Experimentally, Pb5S2I6 (C2/m) has a volume of 35.26 Å³/atom (diffraction).
Task: estimate the r2SCAN result for monoclinic Pb$_{5}$S$_{2}$I$_{6}$ (space group #12).
Answer: average volume per atom 37.4 A^3/atom

Experimentally, MgV2O6 (C2/m) has a volume of 11.28 Å³/atom (diffraction).
Task: estimate the BEEF-vdW result for brannerite-type MgV$_{2}$O$_{6}$ (space group #12) (remark: it relaxed far from the starting structure).
Answer: average volume per atom 14.3 A^3/atom

When BaY2CuO5 (Pnma) is measured, the static permittivity is 8.29 (ceramic, at 1 MHz and 10 MHz, sintered density 5.04 g/cm3).
Q: What does r2SCAN+D4, with HSE06's ε∞ give for green phase BaY$_{2}$CuO$_{5}$?
A: The low-frequency dielectric constant is 17.3.

When CsBiGeS4 (monoclinic) is measured, the band gap is 2.28 eV.
Q: What does B3LYP give for CsBiGeS4 (space group P21/c)?
A: The calculated bandgap energy is 3.57 eV.

Measurements on CaCO3 (R-3c) find an electronic permittivity of 2.182 (calcite, along c, extrapolated from visible refractive index, refractive index dispersion).
Task: estimate the RPBE result for calcite CaCO$_{3}$.
Answer: optical permittivity ε$_{opt}$ 2.65

Task: estimate the LAK result for orthorhombic FeTe$_{2}$.
Answer: Fe spin moment 3.39 μB

Experiment gives ThO2 (Fm-3m) a = 5.59 Å (cubic).
Q: What does r2SCAN+rVV10 give for fluorite ThO$_{2}$?
A: The lattice parameter along the a axis is 5.587 Å.

Q: What does optB86b-vdW give for orthorhombic LaPt (space group #63)?
A: The average volume per atom is 24.9 A^3/atom.

As measured, Ca4GdO(BO3)3 (Cm) has a size of the birefringence of 0.035 (single crystal, at 532 nm).
Task: estimate the PBE0 result for monoclinic Ca$_{4}$GdO(BO$_{3}$)$_{3}$ (space group #8) (remark: of the electrons alone, at long wavelengths).
Answer: refractive index n 1.70 and birefringence Δn 0.0347

Experimentally, Nb3Ir (Pm-3n) has a Debye temperature of 377 K (calorimetric, specific heat).
Task: estimate the rVV10 result for A15 Nb$_{3}$Ir.
Answer: longitudinal sound velocity 5.62 km/s, shear sound velocity 3.02 km/s and θ$_{Debye}$ 382 K

Experiment gives MnO (Fm-3m) a zone-centre LO phonon of 552 cm⁻¹ (rocksalt, 298 K, IR reflectance).
Task: estimate the PBE+D3 result for rock-salt MnO (space group #225) (remark: D3 may have made this false).
Answer: maximum phonon frequency at Γ with the non-analytical term correction 419 cm⁻¹ and LO(Γ) frequency 419 cm⁻¹

As measured, BiSbO4 (C2/c) has a highest zone-centre phonon of 783 cm⁻¹ (powder, Raman).
Task: estimate the PET-OMAD, harmonic, on a structure that the potential relaxed and DFT didn't result for kyawthuite (BiSbO$_{4}$) (remark: without LO-TO splitting).
Answer: highest phonon wavenumber at q = 0 (without LO–TO splitting) 722 cm⁻¹

Task: estimate the PBE result for trigonal Pt$_{2}$Al$_{3}$ (space group #164).
Answer: average volume per atom 16.3 A^3/atom

Q: What does PBEsol give for orthorhombic MoBr$_{3}$ (space group #59)?
A: The calculated direct band gap is 1.17 eV.

When LiCoO2 (R-3m) is measured, the highest zone-centre phonon is 595 cm⁻¹ (rhombohedral layered, Raman spectroscopy).
Task: estimate the optB86b-vdW result for layered lithium cobalt oxide (remark: without LO-TO splitting).
Answer: highest phonon wavenumber at q = 0 (without LO–TO splitting) 580 cm⁻¹

Experimentally, CdFe2O4 (Fd-3m) has a band gap of 2.3 eV (n-type electrode).
Q: What does BLYP give for spinel CdFe$_{2}$O$_{4}$ (space group #227)?
A: The calculated bandgap energy is 0.44 eV.